When In2AlAs3 (I4/mmm) is calculated with PET-MAD-S 1.6 (machine-learned potential), the volume is 21 Å³ per atom.
When trigonal Ni6PdSi4 (P3m1) is calculated with DFT-PBEsol, the volume is 12 Å³ per atom.
We ran DFT-r2SCAN on orthorhombic dicalcium aluminate (Ima2) (8 GPa) and found that its volume is 11 Å³ per atom.
When Cu2Bi2HfO4SeS (Cmcm) is calculated with DFT-r2SCAN, the volume is 15 Å³ per atom.
We ran SevenNet-l3i5 (machine-learned potential) on tetragonal Ni2SrP2 (I4/mmm) ((110) plane strained biaxially by +1.2%) and found that its volume is 17 Å³ per atom.
We ran DFT-HSE06 on corundum-type indium oxide (-4.5% uniaxial strain parallel to [1-100]) and found that its volume is 13 Å³ per atom. In the lab, unstrained In2O3 (R-3c) shows a volume of 12.61 Å³/atom (diffraction).
When orthorhombic InCa2 (Cmcm) is calculated with DFT (LDA) (remark: doubtful: the cell's symmetry or starting geometry may have kept it from a lower structure), the volume is 30 Å³ per atom. In experiments on InCa2 (Pnma), the volume is 32.53 Å³/atom (diffraction).
We ran DFT-PBEsol on orthorhombic Zn2SSe (Pmn21) and found that its volume is 21 Å³ per atom.
We ran r²SCAN+D3(BJ) on C10H5ClS3 (P-1) and found that its volume is 13 Å³ per atom.
We ran DFT-PBEsol on monoclinic Au3LaAs2 (C2/m) and found that its volume is 21 Å³ per atom.
We ran DFT-r2SCAN on Li7Au2 (P-31m) and found that its volume is 17 Å³ per atom.
When C2H2N2Se (Pnma) is calculated with r²SCAN+D3(BJ), the volume is 15 Å³ per atom.
We ran DFT-PBEsol on trigonal Ga6P2AsSb3 (P3m1) ((0001) plane strained biaxially by +1%) and found that its volume is 25 Å³ per atom.
We ran DFT-r2SCAN on cubic IrCuCs2Cl6 (Fm-3m) and found that its volume is 25 Å³ per atom.
When post-aragonite calcium carbonate (2 GPa) is calculated with PET-MAD-S 1.6 (machine-learned potential), the volume is 10 Å³ per atom. In the lab, CaCO3 (R-3c) at ambient pressure shows a volume of 12.20 Å³/atom (diffraction).
We ran MS-B86bl on cubic LiPd2Mn (Fm-3m) and found that its volume is 14 Å³ per atom.
When orthorhombic Sc3SbIn2F14 (Imm2) (5 GPa) is calculated with DFT-r2SCAN, the volume is 14 Å³ per atom.
When tetragonal TaSiNi12Ga2 (I4/mmm) is calculated with DFT-r2SCAN, the volume is 11 Å³ per atom.
We ran DFT-HSE06 on monoclinic Ag2B2SSe3 (C2) (C2 configuration, 50% heteroatomic pairs) and found that its volume is 18 Å³ per atom.
We ran DFT-PBEsol on orthorhombic Ni2AgCr (F222) and found that its volume is 13 Å³ per atom.
We ran DFT-PBEsol on tetragonal uranium diantimonide (P4/nmm) (+0.5% uniaxial strain parallel to [110]) and found that its volume is 26 Å³ per atom. Experimentally, unstrained USb2 (P4/nmm) has a volume of 26.59 Å³/atom (diffraction).
We ran DFT-PBEsol on Au7Ni (I4/mmm) and found that its volume is 16 Å³ per atom.
When tetragonal GaFeV2N (P4/mmm) is calculated with DFT-PBEsol, the volume is 11 Å³ per atom.
When cubic WTa6Si (Pm-3) is calculated with rev-vdW-DF2, the volume is 17 Å³ per atom.
When tetragonal NbTiN (P4/nmm) is calculated with mBEEF, the volume is 13 Å³ per atom.
We ran PET-MAD-S 1.6 (machine-learned potential) on monoclinic HgPb5S6 (C2/m) ((001) plane strained biaxially by +0.8%) and found that its volume is 26 Å³ per atom.
When Zr4Pd5In (P4/mmm) is calculated with DFT-HSE06, the volume is 19 Å³ per atom.
We ran DFT-PBEsol on orthorhombic In5P3Sb2 (Imm2) ((001) plane strained biaxially by +4.5%) and found that its volume is 30 Å³ per atom.
We ran DFT-PBEsol on cubic InPt4Ce (F-43m) ((001) plane strained biaxially by +1%) and found that its volume is 18 Å³ per atom.
When trigonal W2MoS8 (P-3m1) is calculated with r²SCAN+D3(BJ) (remark: doubtful: it relaxed to a cell whose proportions differ from the given one's by over 8%), the volume is 23 Å³ per atom.
We ran DFT-HSE06 on rhombohedral NaBrF2 (R-3m) ((0001) plane strained biaxially by -1.2%) and found that its volume is 18 Å³ per atom.
When Ge5SnS5Se (P3m1) (at 1.5 GPa) is calculated with DFT (LDA), the volume is 19 Å³ per atom.